Calculated properties

* TiSnSrBaO6 [Pmm2]: LAK mean electron mass 0.62 m_e
* (10-10)-oriented wurtzite cadmium(II) sulfide surface, 3.6 Å slab: PBEsol electron affinity 3.79 eV; vs experimental value: CdS (P63mc): electron affinity = 4.8 eV (single crystal, photoemission)
* GaInPAs [Pmn21]: PBE calculated band gap 0.27 eV
* ordered W0.5Mo0.5Te2 [Cm]: MACE-MPA-0+D3(BJ) (machine-learned potential) lowest optical phonon at the zone centre (negative if imaginary) 68.03 cm⁻¹
* (100)-oriented ordered Ta0.5Nb0.5P surface [Imm2], 10.0 Å slab: HSE03 calculated band gap 0.00 eV
* (10-10)-oriented wurtzite gallium(III) nitride surface [P63mc], 5.5 Å slab: HSE06@PBE calculated smallest direct gap 3.191 eV; vs experimental value: bulk GaN (2H, P63mc): band gap = 3.4 eV
* Hf2Cu2RbCsN4 [I-42m]: PBE energy of mixing from RbCuHfN2 and CsCuHfN2 in the P-4m2 structure 1.344 meV/atom
* (100)-oriented germanium diselenide surface [Fdd2], 6.9 Å slab: PBE surface energy 0.27 J/m2
* 1T-TaS2 [P-3m1], Br substituting for S, 1 in 18: r²SCAN+D3(BJ) substitution energy -0.31 eV
* TiSi [Cmmm]: PBE volume 14.6 Å³/atom
* (100)-oriented α-molybdenum digermanide surface, 12.6 Å slab: LDA (remark: doubtful: it includes the strain energy of another functional's geometry) surface energy 2.14 J/m2
* tungstic oxide [Cmcm], neutral tungsten vacancy defect, simulation box of 32 atoms: PBE (remark: doubtful: the cell isn't fully relaxed) net spin moment of the cell 0.193 μB, largest spin moment on one atom 0.017 μB
* Sc4YN5 [R-3m], neutral nitrogen interstitial, 30-atom simulation cell, with respect to the elemental phases: PET-OMat-S (machine-learned potential) defect formation energy 3.01 eV
* (110)-oriented CoFe4 surface [I4/m], 4.4 Å slab: PBEsol mean distance to the nearest neighbour 2.382 Å, distance between the film's outermost nuclei 3.415 Å, shortest distance between two atoms 2.361 Å
* Nb2Ta4HfC7 [R3m]: r²SCAN density of states within about 0.4 eV of the Fermi level 0.289 states/eV per atom
* Al4TaTi [Amm2]: LDA energy of formation -0.35 eV/atom